Calculated properties

| formula | symmetry | system | functional | remark | result | lab value |
|---|---|---|---|---|---|---|
| hexagonal FeIr3 | P63/mmc, #194 | at the lattice parameters of MoIr3 | OFR2 | - | magnetic moment per atom 0.77 Bohr magnetons per atom | - |
| trigonal InYAl2N4 | P3m1, #156 | - | RPA@r2SCAN | doubtful: it includes the strain energy of another functional's geometry | formation energy from the elements -1.03 eV/atom | - |
| cubic Pd7Cd | Fm-3m, #225 | under biaxial strain of +2.4% in the (110) plane | DFT-PBEsol | - | cell volume per atom 15.4 A^3/atom | - |
| tetragonal Zn2HgS2Te | I-4m2, #119 | P = 3 GPa | DFT-PBEsol | - | cell volume per atom 23.0 A^3/atom | - |
| chalcopyrite MgSiP2 | I-42d | - | DFT-PBEsol | - | cell volume per atom 20.7 A^3/atom | volume 20.65 Å³/atom (diffraction) |
| orthorhombic Zn2GaMg | Pmma, #51 | uniaxial strain ∥ [001]: -2% | DFT (r2SCAN) | - | cell parameter a 4.064 Å; unit-cell parameter b 4.049 Å; c-axis lattice parameter 7.910 Å; crystallographic density Dx 5.734 g/cm³; nearest-neighbor distance averaged over all atoms 2.721 Å; shortest Mg–neighbor distance in the first coordination shell 2.814 Å | - |
| monoclinic SrMgAg2Au3 | C2, #5 | - | DFT (r2SCAN) | - | K0 82 GPa | - |
| Ni2Ge | P4/nmm | -1% biaxial strain in the (001) plane | DFT (r2SCAN) | - | relative change in the (001) interplanar spacing 0.851 % | - |